First-principles data

[DFT-r2SCAN] Ca2AuO2Cl (R-3m), +1% biaxial strain in the (0001) plane: E(ε) − E(0) = 1.510 meV/atom, ⟨σ∥⟩ (tension positive) = 1.268 GPa
[DFT-r2SCAN] hexagonal PbNb3O6 (#182): density ρ = 6.687 g/cm3, mean distance to the closest neighbouring atom = 2.143 Å, unit-cell parameter a = 5.099 Å, cell parameter along the c axis = 12.84 Å, mean distance d_avg of the 6 nearest atoms from the Pb site = 2.576 Å
[rVV10] C10H4N4S4 (P21/c), at 4 GPa: electron effective mass m* = 2.44 mₑ
[r²SCAN+rVV10+SOC] monoclinic C10H10Cl4N2Pt (#12), at 3 GPa: volume = 10.2 Å³ per atom; vs measured: C10H10Cl4N2Pt (C2/m) at ambient pressure: volume 11.74 Å³/atom (173 K, diffraction)
[r²SCAN+rVV10] hexagonal MoPt2S4Se2 (#187): density ρ = 7.044 g/cm3, mean distance to the closest neighbouring atom = 2.461 Å, unit-cell parameter a = 3.385 Å, cell parameter along the c axis = 18.35 Å, mean distance d_avg of the 6 nearest atoms from the Pt site = 2.427 Å
[DFT-PBEsol] tetragonal Au8Zr (#139): calculated band-gap energy = 0.00 eV
[PET-OMat-S (machine-learned potential)] monoclinic SnTl2SeTe (#11): volume = 36.3 Å³ per atom
[AM05] tetragonal CuAg (#123), +1% uniaxial strain along [100]: electronic density of states near the Fermi level (within about 0.2 eV) = 0.288 states/eV per atom
[r²SCAN+D3(BJ)] orthorhombic MoTaNb2Se8 (#25): volume = 21.8 Å³ per atom
[DFT-r2SCAN] rhombohedral dimanganese trisulfide (Mn2S3) (#167) (remark: doubtful: it includes the strain energy of another functional's geometry): E_form = -0.73 eV atom⁻¹
[PET-MAD-S 1.6+D3(BJ) (machine-learned potential)] monoclinic C6F6 (#14): isotropic shear modulus μ (Hill approximation) = 3.68 GPa, E_VRH = 9.76 GPa, Hill-averaged Poisson ratio = 0.325
[DFT-r2SCAN] PtCo2Pd (P3m1), on the lattice of FeCo2Pd: electronic density of states near the Fermi level (within about 0.2 eV) = 0.717 states/eV per atom, average electron speed at the Fermi level = 4.337 10⁵ m/s, spin polarisation in the vicinity of the Fermi level = -57.27 %, maximum atom-resolved spin moment = 2.038 μ_B, orbital part of the moment on the most strongly magnetic element = 0.090 μ_B
[rVV10] rhombohedral VZr3Se8 (#166): C13 = 15.24 GPa, C33 = 38.56 GPa, C44 = 2.73 GPa, maximum atom-resolved spin moment = 1.276 μ_B, Hill-averaged Poisson ratio = 0.335
[DFT-HSE06] Ti8Fe6IrPt (I4/mmm), -3% biaxial strain in the (110) plane: electronic density of states near the Fermi level (within about 0.4 eV) = 0.415 states/eV per atom, E(ε) − E(0) = 28.61 meV/atom, ⟨σ∥⟩ (tension positive) = -10.56 GPa
[DFT-HSE06] orthorhombic CaZrO3 (Pnma), at 4 GPa: calculated minimum direct band gap = 5.740 eV
[DFT-HSE06] InGa3Al3P7 (R3m): calculated minimum direct band gap = 2.202 eV
[r²SCAN-L] AlSb (P63/mmc): electronic density of states near the Fermi level (within about 0.2 eV) = 0.352 states/eV per atom, average electron speed at the Fermi level = 7.911 10⁵ m/s, energy relative to the Cm phase = -122.3 meV/atom
[SevenNet-l3i5 (machine-learned potential)] CaZn3O4 (Cm), P1 order with 46% unlike pairs: E_form = -1.76 eV atom⁻¹
[DFT-PBEsol] tetragonal Ta4O5 (#87): volume = 10.8 Å³ per atom
[DFT-r2SCAN] monoclinic calcium selenite (CaSeO3) (#14), +0.75% biaxial strain in the (010) plane: E(ε) − E(0) = 0.399 meV/atom, ⟨σ∥⟩ (tension positive) = 0.914 GPa
[rev-vdW-DF2] 3R-tungsten disulphide (#160): isotropic shear modulus μ (Hill approximation) = 42.37 GPa, E_VRH = 102.7 GPa, E − E_2H = 0.780 meV/atom, Hill-averaged Poisson ratio = 0.212; vs measured: WS2 (P63/mmc): Young's modulus 302.4 GPa (monolayer)
[DFT (LDA)] tetragonal GaPd2Fe (#123) (remark: without LO-TO splitting): highest Γ-point phonon frequency = 240 cm-1
[PET-OMAD-S (machine-learned potential)] rhombohedral In4BP2As3 (#160): volume = 24.2 Å³ per atom
[DFT-PBEsol] hexagonal NiCaSi2 (#194): polycrystalline shear wave velocity = 3.837 km s⁻¹, Debye temperature derived from elastic moduli = 494.4 K
[DFT-PBEsol] BaAgSbO4 (P-42c): volume = 22.4 Å³ per atom
[MVS] Ti2FeCoNi2GaAl (Pmm2): net spin moment = 0.38 μB per atom
[GFN1-xTB (tight binding)] monoclinic ordered NbMo0.5W0.5Se4 (#6), -2% biaxial strain in the (001) plane (remark: doubtful: it relaxed to a cell whose proportions differ from the given one's by over 8%): electronic density of states near the Fermi level (within about 0.4 eV) = 0.631 states/eV per atom, E(ε) − E(0) = 6.636 meV/atom, ⟨σ∥⟩ (tension positive) = -3.038 GPa
[PET-MAD-S 1.6+D3(BJ) (machine-learned potential)] trigonal ZnSnSe2 (#156): C44 = 7.28 GPa, Hill-averaged Poisson ratio = 0.284
[MACE-MPA-0 (machine-learned potential)] TiAlV2Pd12 (I4/mmm): C44 = 109.4 GPa, Hill-averaged Poisson ratio = 0.297, longitudinal acoustic velocity (polycrystalline average) = 5.326 km s⁻¹, polycrystalline shear wave velocity = 2.862 km s⁻¹, Debye temperature derived from elastic moduli = 385.8 K
[AM05] ScHfAu4 (C2/m), +1.5% shear strain between [001] and [010]: electronic density of states near the Fermi level (within about 0.2 eV) = 0.227 states/eV per atom
[MACE-MPA-0 (machine-learned potential)] rhombohedral Ni2CoIrSc4 (#166): E_form = -0.61 eV atom⁻¹
[MACE-MPA-0 (machine-learned potential)] cubic AlFeRuMn (#216) (remark: not the ground state): volume = 12.9 Å³ per atom